Simulation summary

compound, space group, system, method, volume [Å³/atom], observed
Ni₃IrTi₂, "R3̄m, #166", -, PET-OMat-S (machine-learned potential), 13, -
ferroelectric lithium niobate, "R3c, #161", -, AM05, 11, "volume = 10.62 Å³/atom (300 K, diffraction)"
Ir₂Si₃, "P6₃/mmc, #194", -, r²SCAN+rVV10, 15, -
Ba2MgCd3Ge4, C222, -, r2SCAN, 25, -
NaLiPd3O4, Imm2, -, HISS, 12, -
HgCu₂GeS₂Te₂, "Fmm2, #42", "biaxial ε∥ = -0.8%, (010) plane", HSE06, 24, -
GaIn₂BSb₂P₂, "Pmm2, #25", -, PET-OMAD-S (machine-learned potential), 24, -
CoIrRuNb, "Pmmm, #47", under an applied pressure of 3 GPa, PET-OMat-S (machine-learned potential), 14, -
SnGa₂MgAs₄, "I4̄2m, #121", -, r²SCAN+D3(BJ), 25, -
Fe₃VTa₂, "R3̄m, #166", -, PBEsol, 13, -
ε-SnCu₃, "Pmmn, #59", -, MACE-MPA-0 (machine-learned potential), 14, volume = 14.05 Å³/atom (diffraction)
NiCoMg₄O₆, "C2/m, #12", -, HSE03, 9, -
Z phase (CrTaN), -, -, PBEsol, 11, -
HgCuAuSiS₄, "I4̄, #82", -, PET-MAD-S 1.6 (machine-learned potential), 21, -
YLi₂RbCl₆, "R3̄, #148", under an applied pressure of 4 GPa, PBEsol, 24, -
In₂Mg₆O, "P4/mmm, #123", -, HSE06, 19, -
CdMgS₂, "I4₁/amd, #141", -, LDA, 18, -
Mg₄CsP₂As, "P4/mmm, #123", -, PBEsol, 25, -
GaInZnS₃Te, "P1, #1", -, r2SCAN, 25, -
AsGa₃N₄, "R3m, #160", -, LDA, 12, -
NbTiSi2, Pmn21, -, PET-MAD-S 1.6 (machine-learned potential), 15, -
TiNbPtAl3, Amm2, -, HSE06, 16, -
SnHgK₂Se₄, "I4̄2m, #121", "biaxial ε∥ = -3%, (001) plane", r²SCAN+rVV10, 27, unstrained SnHgK2Se4 (I-42m): volume = 28.27 Å³/atom (diffraction)
Al₃Cd₃Sb₃S₂O, "Cm, #8", -, HSE06, 26, -